| formula | symmetry | case | theory | remark | result | observed |
|---|---|---|---|---|---|---|
| AuBaMg2Si (100) | I4mm | 9.1 Å film | WC | doubtful: it includes the strain energy of another functional's geometry | surface energy σ 0.90 J/m2 | - |
| AuCu4Rh | F-43m | v(Rh) (q = 0) center, 24-atom cell | r2SCAN meta-GGA | - | density of states within about 0.4 eV of the Fermi energy 0.418 states/eV per atom | - |
| Cl6CrNaRb2 | Fm-3m | chromium-site vanadium, 1 in 4 | HSE06 hybrid DFT | - | theoretical HOMO-LUMO gap 2.980 eV; total magnetic moment per cell 11 Bohr magnetons; maximum site-projected spin moment 2.925 Bohr magnetons | - |
| Sc5InGaN7 | R3m | - | r²SCAN0 | - | theoretical largest gap near EF 2.365 eV; theoretical HOMO-LUMO gap 2.365 eV | - |
| Ag2Au6Zn3 | C2/m | Pt(Ag) center, 1 in 6 | PET-MAD-S 1.6 (machine-learned potential) | - | energy of substitution -0.52 eV | - |
| Zn6S5Te | C2 | - | HSE06 hybrid DFT | - | formation energy -0.88 eV/atom | - |
| niobium metal | Fd-3m | - | r²SCAN+SOC | - | V/N 18.7 Å^3/atom | Nb (Im-3m): volume 18.07 Å³/atom (diffraction) |
| HgSSe2Zn2 | P3m1 | - | r²SCAN50 | - | theoretical largest gap near EF 3.357 eV; theoretical HOMO-LUMO gap 3.357 eV | - |
| FeLa2O6Sn (11-20) | R-3 | 11.6 Å film | HSE06 hybrid DFT | not the ground state | maximum site-projected spin moment 4.082 Bohr magnetons | - |
| CaAuAl | Pnma | neutral Au interstitial, 24-atom cell | r2SCAN meta-GGA | - | maximum displacement of a host atom from its unrelaxed position 0.732 angstrom | - |
| B-type scandium(III) oxide | - | Y(Sc) center (site 2 of 3), 1 in 18 | DD-PBE0 | - | theoretical largest gap near EF 5.684 eV; theoretical HOMO-LUMO gap 5.684 eV | undoped Sc2O3 (cubic, Ia-3): band gap 6.0 eV |
| Pd3Se2 | Cmcm | - | DFT (PBEsol) | - | B0 143 GPa | - |
| BaSrGe3 | Cmcm | (001) surface, 6.3 Å film | DFT (PBEsol) | - | surface energy σ 0.64 J/m2 | - |
| ZrCuGe | I4/mmm | - | SCAN+rVV10 | doubtful: it includes the strain energy of another functional's geometry | formation energy -0.71 eV/atom | - |
| Ta5Mo4Pt | P4/mmm | (110) surface, 9.1 Å film | r2SCAN meta-GGA | - | vacuum work function 4.65 eV | - |
| AlGa4P3Sb2 | Cm | - | PET-OMat-S (machine-learned potential) | - | formation energy -0.29 eV/atom | - |